Computed values

1. tetragonal MnScTi2N3 (space group No. 129): a learned potential, on a structure that the potential relaxed and DFT didn't volume of the MLFF-optimized structure without DFT optimization 10.40 Å^3/atom, MLFF formation energy E_form of the MLFF-optimised structure without DFT re-optimisation -1.542 eV per atom, machine-learned force field energy above the hull of competing phases (MLFF-optimised geometry, not optimised by DFT) 91 meV per atom
2. orthorhombic TiMoN3 (space group No. 62): a learned potential, on a structure that the potential relaxed and DFT didn't volume of the MLFF-optimized structure without DFT optimization 9.09 Å^3/atom, MLFF formation energy E_form of the MLFF-optimised structure without DFT re-optimisation -0.696 eV per atom, machine-learned force field energy above the hull of competing phases (MLFF-optimised geometry, not optimised by DFT) 244 meV per atom
3. tetragonal V2NiH6 (space group No. 139): a learned potential, on a structure that the potential relaxed and DFT didn't volume of the MLFF-optimized structure without DFT optimization 5.97 Å^3/atom, MLFF formation energy E_form of the MLFF-optimised structure without DFT re-optimisation 0.059 eV per atom, machine-learned force field energy above the hull of competing phases (MLFF-optimised geometry, not optimised by DFT) 218 meV per atom
4. rhombohedral CoMnSe3 (space group No. 146): a learned potential, on a structure that the potential relaxed and DFT didn't volume of the MLFF-optimized structure without DFT optimization 18.40 Å^3/atom, MLFF formation energy E_form of the MLFF-optimised structure without DFT re-optimisation -0.534 eV per atom, machine-learned force field energy above the hull of competing phases (MLFF-optimised geometry, not optimised by DFT) 93 meV per atom
5. V3B7O13Br (space group F-43c): a learned potential, on a structure that the potential relaxed and DFT didn't volume of the MLFF-optimized structure without DFT optimization 9.36 Å^3/atom, MLFF formation energy E_form of the MLFF-optimised structure without DFT re-optimisation -2.532 eV per atom, machine-learned force field energy above the hull of competing phases (MLFF-optimised geometry, not optimised by DFT) -6 meV per atom
6. cubic AgHgIn3Sb4 (space group No. 215): a learned potential, on a structure that the potential relaxed and DFT didn't volume of the MLFF-optimized structure without DFT optimization 30.91 Å^3/atom, MLFF formation energy E_form of the MLFF-optimised structure without DFT re-optimisation -0.031 eV per atom, machine-learned force field energy above the hull of competing phases (MLFF-optimised geometry, not optimised by DFT) 104 meV per atom
7. VMoO5F (space group Pm): a learned potential, on a structure that the potential relaxed and DFT didn't volume of the MLFF-optimized structure without DFT optimization 12.15 Å^3/atom, MLFF formation energy E_form of the MLFF-optimised structure without DFT re-optimisation -2.202 eV per atom, machine-learned force field energy above the hull of competing phases (MLFF-optimised geometry, not optimised by DFT) 20 meV per atom
8. tetragonal Y2Fe2Pd (space group No. 139): a learned potential, on a structure that the potential relaxed and DFT didn't volume of the MLFF-optimized structure without DFT optimization 19.66 Å^3/atom, MLFF formation energy E_form of the MLFF-optimised structure without DFT re-optimisation -0.128 eV per atom, machine-learned force field energy above the hull of competing phases (MLFF-optimised geometry, not optimised by DFT) 274 meV per atom
9. orthorhombic MnAl3 (space group No. 63): a learned potential, on a structure that the potential relaxed and DFT didn't volume of the MLFF-optimized structure without DFT optimization 14.65 Å^3/atom, MLFF formation energy E_form of the MLFF-optimised structure without DFT re-optimisation -0.113 eV per atom, machine-learned force field energy above the hull of competing phases (MLFF-optimised geometry, not optimised by DFT) 117 meV per atom [experiment: MnAl3 (phase not stated): formation enthalpy -15.3 kcal/mol (298 K)]
10. orthorhombic BaCaYAlO5 (space group No. 46): a learned potential, on a structure that the potential relaxed and DFT didn't volume of the MLFF-optimized structure without DFT optimization 13.26 Å^3/atom, MLFF formation energy E_form of the MLFF-optimised structure without DFT re-optimisation -3.489 eV per atom, machine-learned force field energy above the hull of competing phases (MLFF-optimised geometry, not optimised by DFT) 50 meV per atom
11. LiCa2RhH6 (space group P4/mmm): a learned potential, on a structure that the potential relaxed and DFT didn't volume of the MLFF-optimized structure without DFT optimization 9.62 Å^3/atom, MLFF formation energy E_form of the MLFF-optimised structure without DFT re-optimisation -0.523 eV per atom, machine-learned force field energy above the hull of competing phases (MLFF-optimised geometry, not optimised by DFT) 66 meV per atom
12. rhombohedral Al2Se3 (space group No. 167): a learned potential, on a structure that the potential relaxed and DFT didn't volume of the MLFF-optimized structure without DFT optimization 20.02 Å^3/atom, MLFF formation energy E_form of the MLFF-optimised structure without DFT re-optimisation -1.003 eV per atom, machine-learned force field energy above the hull of competing phases (MLFF-optimised geometry, not optimised by DFT) 59 meV per atom [experiment: Al2Se3 (Cc): volume 24.63 Å³/atom (diffraction); Al2Se3 (monoclinic, Cc): formation enthalpy -566.9 kJ/mol (298.15 K)]
13. tetragonal Fe2PdAl3 (space group No. 123): a learned potential, on a structure that the potential relaxed and DFT didn't volume of the MLFF-optimized structure without DFT optimization 12.42 Å^3/atom, MLFF formation energy E_form of the MLFF-optimised structure without DFT re-optimisation -0.495 eV per atom, machine-learned force field energy above the hull of competing phases (MLFF-optimised geometry, not optimised by DFT) 11 meV per atom
14. rhombohedral Y5AsP3 (space group No. 160): a learned potential, on a structure that the potential relaxed and DFT didn't volume of the MLFF-optimized structure without DFT optimization 24.48 Å^3/atom, MLFF formation energy E_form of the MLFF-optimised structure without DFT re-optimisation -1.596 eV per atom, machine-learned force field energy above the hull of competing phases (MLFF-optimised geometry, not optimised by DFT) 31 meV per atom
15. rhombohedral NiPd3S (space group No. 167): a learned potential, on a structure that the potential relaxed and DFT didn't volume of the MLFF-optimized structure without DFT optimization 13.42 Å^3/atom, MLFF formation energy E_form of the MLFF-optimised structure without DFT re-optimisation -0.216 eV per atom, machine-learned force field energy above the hull of competing phases (MLFF-optimised geometry, not optimised by DFT) 16 meV per atom
16. tetragonal HfTaMoAu (space group No. 129): a learned potential, on a structure that the potential relaxed and DFT didn't volume of the MLFF-optimized structure without DFT optimization 17.68 Å^3/atom, MLFF formation energy E_form of the MLFF-optimised structure without DFT re-optimisation -0.249 eV per atom, machine-learned force field energy above the hull of competing phases (MLFF-optimised geometry, not optimised by DFT) 123 meV per atom
17. orthorhombic Li5AsO (space group No. 62): a learned potential, on a structure that the potential relaxed and DFT didn't volume of the MLFF-optimized structure without DFT optimization 12.13 Å^3/atom, MLFF formation energy E_form of the MLFF-optimised structure without DFT re-optimisation -1.334 eV per atom, machine-learned force field energy above the hull of competing phases (MLFF-optimised geometry, not optimised by DFT) 36 meV per atom
18. hexagonal Mn2Be14Al3 (space group No. 187): a learned potential, on a structure that the potential relaxed and DFT didn't volume of the MLFF-optimized structure without DFT optimization 9.18 Å^3/atom, MLFF formation energy E_form of the MLFF-optimised structure without DFT re-optimisation -0.104 eV per atom, machine-learned force field energy above the hull of competing phases (MLFF-optimised geometry, not optimised by DFT) -5 meV per atom
19. tetragonal Y5Al2S5 (space group No. 123): a learned potential, on a structure that the potential relaxed and DFT didn't volume of the MLFF-optimized structure without DFT optimization 21.33 Å^3/atom, MLFF formation energy E_form of the MLFF-optimised structure without DFT re-optimisation -1.843 eV per atom, machine-learned force field energy above the hull of competing phases (MLFF-optimised geometry, not optimised by DFT) 105 meV per atom
20. cubic Nb3Co5Sb4 (space group No. 215): a learned potential, on a structure that the potential relaxed and DFT didn't volume of the MLFF-optimized structure without DFT optimization 17.05 Å^3/atom, MLFF formation energy E_form of the MLFF-optimised structure without DFT re-optimisation -0.267 eV per atom, machine-learned force field energy above the hull of competing phases (MLFF-optimised geometry, not optimised by DFT) 83 meV per atom
21. orthorhombic YScO3 (space group No. 62): a learned potential, on a structure that the potential relaxed and DFT didn't volume of the MLFF-optimized structure without DFT optimization 12.12 Å^3/atom, MLFF formation energy E_form of the MLFF-optimised structure without DFT re-optimisation -3.973 eV per atom, machine-learned force field energy above the hull of competing phases (MLFF-optimised geometry, not optimised by DFT) 10 meV per atom
22. Li4CoFeS4 (space group P1): a learned potential, on a structure that the potential relaxed and DFT didn't volume of the MLFF-optimized structure without DFT optimization 16.60 Å^3/atom, MLFF formation energy E_form of the MLFF-optimised structure without DFT re-optimisation -1.062 eV per atom, machine-learned force field energy above the hull of competing phases (MLFF-optimised geometry, not optimised by DFT) 73 meV per atom
23. La2HfO4 (space group Cmce): a learned potential, on a structure that the potential relaxed and DFT didn't volume of the MLFF-optimized structure without DFT optimization 14.77 Å^3/atom, MLFF formation energy E_form of the MLFF-optimised structure without DFT re-optimisation -3.376 eV per atom, machine-learned force field energy above the hull of competing phases (MLFF-optimised geometry, not optimised by DFT) 183 meV per atom
24. KIn4SnSb3 (space group P-43m): a learned potential, on a structure that the potential relaxed and DFT didn't volume of the MLFF-optimized structure without DFT optimization 33.29 Å^3/atom, MLFF formation energy E_form of the MLFF-optimised structure without DFT re-optimisation -0.108 eV per atom, machine-learned force field energy above the hull of competing phases (MLFF-optimised geometry, not optimised by DFT) 129 meV per atom